* cubic rubidium hexaiodoplatinate: PET-MAD-S 1.6+D3(BJ) (machine-learned potential) (remark: without LO-TO splitting) top zone-centre optical mode 186 cm⁻¹
* scandium niobate (ScNbO4) (P-4m2): MACE-MPA-0 (machine-learned potential) (remark: without LO-TO splitting) top zone-centre optical mode 613 cm⁻¹
* LaHfCoAu (Amm2): PET-OMat-S (machine-learned potential) (remark: without LO-TO splitting) top zone-centre optical mode 152 cm⁻¹
* Fe2CoPt2 (I4mm): PET-OMat-S (machine-learned potential) (remark: without LO-TO splitting) top zone-centre optical mode 238 cm⁻¹
* BiSeS (C2/m): PET-OMat-S+D3(BJ) (machine-learned potential) (remark: without LO-TO splitting) top zone-centre optical mode 465 cm⁻¹
* TiRuNiAl (P4mm): PBEsol (remark: without LO-TO splitting) top zone-centre optical mode 411 cm⁻¹
* WMoS4, freestanding sheet, in-plane εxx = εyy = +4%: GFN1-xTB (tight binding) (remark: without LO-TO splitting) top zone-centre optical mode 406 cm⁻¹
* chromium trioxide (CrO3) (Ama2), uniaxial strain ε = +0.75% along [001]: PBE+D3(BJ) (remark: without LO-TO splitting) top zone-centre optical mode 1049 cm⁻¹
* CoNiCu2 (Pmm2): MACE-MPA-0 (machine-learned potential) (remark: without LO-TO splitting) top zone-centre optical mode 251 cm⁻¹
* indium monoselenide (InSe) (Pnnm): MACE-MPA-0 (machine-learned potential) (remark: doubtful: it relaxed to a cell whose proportions differ from the given one's by over 8%; without LO-TO splitting) top zone-centre optical mode 209 cm⁻¹ [experimental value: InSe (γ (3R), R3m): highest zone-centre phonon 225 cm⁻¹ (single crystal, A1 nonpolar mode, Raman scattering)]
* SnGeSeTe (R3m), +2% uniaxial strain along [0001]: LDA (remark: without LO-TO splitting) top zone-centre optical mode 177 cm⁻¹
* Ga5AlN5P (Cm): SevenNet-l3i5 (machine-learned potential) (remark: without LO-TO splitting) top zone-centre optical mode 604 cm⁻¹
* Pb2SSe (R-3m): r2SCAN+rVV10 (remark: without LO-TO splitting) top zone-centre optical mode 194 cm⁻¹
* As (Cmce): r2SCAN+rVV10 (remark: doubtful: it relaxed to a cell whose proportions differ from the given one's by over 8%; without LO-TO splitting) top zone-centre optical mode 270 cm⁻¹ [experimental value: highest zone-centre phonon 257.9 cm⁻¹ (orthorhombic black-phosphorus type, polarised Raman spectroscopy)]
* hexagonal close-packed platinum: LDA (remark: without LO-TO splitting) top zone-centre optical mode 193 cm⁻¹
* zinc-blende CdSe (F-43m), +1% biaxial strain in the (001) plane: MACE-MPA-0 (machine-learned potential) (remark: without LO-TO splitting) top zone-centre optical mode 146 cm⁻¹ [experimental value: unstrained CdSe (zincblende, F-43m): zone-centre TO phonon 169 cm⁻¹ (300 K)]
* B32 lithium aluminide, uniaxially strained by +3% along [001], zero transverse strain: PET-OMAD-S (machine-learned potential) (remark: without LO-TO splitting) top zone-centre optical mode 347 cm⁻¹
* SnReTe4 (P2/m): PET-OMAD-S (machine-learned potential) (remark: doubtful: it relaxed to a cell whose proportions differ from the given one's by over 8%; without LO-TO splitting) top zone-centre optical mode 170 cm⁻¹
* InGaSeTe (R3m), +1.5% biaxial strain in the (0001) plane: PBE+D3(BJ) (remark: without LO-TO splitting) top zone-centre optical mode 239 cm⁻¹
* In4N3F3 (C2): SevenNet-0 (machine-learned potential) (remark: without LO-TO splitting) top zone-centre optical mode 589 cm⁻¹
* LuInGa2O6 (P-3m1), -3% biaxial strain in the (0001) plane: PET-OMat-S (machine-learned potential) (remark: without LO-TO splitting) top zone-centre optical mode 653 cm⁻¹
* Fe3Ga3N4Cl4 (Imm2): MACE-MPA-0 (machine-learned potential) (remark: without LO-TO splitting) top zone-centre optical mode 580 cm⁻¹
* ZrTi4N5 (I4/m): MACE-MPA-0 (machine-learned potential) (remark: without LO-TO splitting) top zone-centre optical mode 589 cm⁻¹
* CrHg6 (Fm-3m): PET-OMat-S (machine-learned potential) (remark: without LO-TO splitting) top zone-centre optical mode 106 cm⁻¹